DFT results

Compound & Space group & System & Method & Remark & Result & lab value \\
\hline
Al1 Pd8(001) surface & I4/mmm, tetragonal & 3.9 Å slab & r²SCAN & - & D(E) averaged from about 0.2 eV below to about 0.2 eV above E$_{F}$ 1.239 states/eV per atom & - \\
S1 Se3 Sn2 & P$\bar{1}$, triclinic & atomically thin sheet, 1-layer-thick film & r²SCAN+D3(BJ) & - & calculated direct band gap 1.252 eV & - \\
Ir2PtNiAl4 & P4mm & Zn substituting for Ir (8-fold site), 1 in 8 & LDA & doubtful: it includes the strain energy of another functional's geometry & ΔE$_{sub}$ 2.10 eV & - \\
Ba3Cu4Sb4 & P-1 & Au substituting for Cu (3-fold site), 1 in 12 & PBEsol & - & D(E) averaged from about 0.4 eV below to about 0.4 eV above E$_{F}$ 0.276 states/eV per atom & - \\
SrW4O12 & Im-3m & neutral C interstitial, 34-atom cell & r²SCAN & doubtful: the cell's symmetry or starting geometry may have kept it from a lower structure & maximum displacement of a host atom from its unrelaxed position 0.011 Å & - \\
Al3 Ga5 Sb8 & Cmm2, orthorhombic & silicon substitutional on antimony (next to 3 Al and 1 Ga), 1 out of 16 & PBEsol & - & ΔE$_{sub}$ 0.85 eV & - \\
Al3 Co1 Cu2(11$\bar{2}$0) surface & P3m1, trigonal & 6.8 Å slab & vdW-DF-cx & - & E$_{vac}$ − E$_{F}$ 4.08 eV & - \\
WMoSSe3 & Pmm2 & Cl substituting for S, 1 in 8 & mBEEF & - & total spin moment per cell 1.001 μB; largest local spin magnetic moment μ$_{spin}$ 0.511 μB & - \\
Zr2NiAl8 & P4/mmm & neutral Zr interstitial, 44-atom cell, from the pure elements & r²SCAN & - & formation energy -0.05 eV & - \\
Ag3 P1 Se4 & Pmn2$_{1}$, orthorhombic & sulfur substitutional on selenium (site 1 of 3), 1 out of 16 & vdW-DF-cx & - & calculated maximum bandgap in the neighbourhood of the Fermi energy 0.493 eV; calculated energy gap between occupied and unoccupied states 0.493 eV & - \\
NaCoF3 & Pnma & - & HSE06 & not the ground state & V/N 11.9 Å3/atom & volume 11.83 Å³/atom (293 K, diffraction) \\
Bi3 Br2 Na1 O4 & Amm2, orthorhombic & - & N12 & - & calculated bandgap 2.34 eV & - \\